Compound  Space group  Functional  Volume [Å³/atom]  experimental value
Ba$_{5}$In$_{4}$Sb$_{6}$  Pmmn  r2SCAN+rVV10  36.6  volume = 36.12 Å³/atom (120 K, diffraction)
ScRu2Al  Fm-3m  r2SCAN  14.7  -
Na2AgAl4Ge2  I4/mmm  r2SCAN  20.1  -
LiYAlB6  Pmma  r2SCAN  9.7  -
RaTcO$_{3}$  Pm$\bar{3}$m  r2SCAN  13.6  -
RbCeCuSe$_{3}$  Cmcm  r2SCAN+rVV10  27.5  -
SnBi$_{2}$  P$\bar{3}$m1  r2SCAN+rVV10  31.8  -
beta-V$_{2}$O(PO$_{4}$)  I4$_{1}$/amd  r2SCAN+U  11.3  -
thallium mercury aluminum chloride Tl₂Hg₄AlCl₉  P1  HSEsol  31.8  -
TlBa2NbO6  Fm-3m  HSE06  14.8  -
NF$_{3}$  P2$_{1}$3  r2SCAN+rVV10  14.5  -
SrPtH4  I4/mcm  r2SCAN+rVV10  12.1  -
ordered Ga$_{0.2}$Al$_{0.8}$As  Cmc2$_{1}$  r2SCAN+rVV10  22.7  -
LuMg$_{2}$S$_{3}$  P$\bar{3}$m1  r2SCAN+rVV10  18.0  -
MgRh$_{3}$Zn$_{2}$  P$\bar{3}$m1  PBEsol  13.6  -
Hf$_{2}$TiPt$_{3}$Zn$_{3}$  Cmcm  r2SCAN  16.5  -
Ta$_{3}$Bi  Pm$\bar{3}$n  r2SCAN+rVV10  18.9  -
ordered Cs$_{0.5}$Rb$_{1.5}$SeHI  R3m  r2SCAN+rVV10  37.8  -
Zr$_{3}$AlC$_{2}$ MAX phase  P6$_{3}$/mmc  r2SCAN  16.0  -
Ca$_{3}$GaN  Pm$\bar{3}$m  r2SCAN  22.9  -
Hf$_{4}$BN$_{3}$  Pm$\bar{3}$m  r2SCAN  12.1  -
Fe$_{4}$Pd$_{5}$  I4/mmm  r2SCAN  13.9  -
ZnSi$_{7}$P$_{2}$  R3m  HSE06  19.9  -
RhIrWO$_{6}$  P321  r2SCAN+U  10.7  -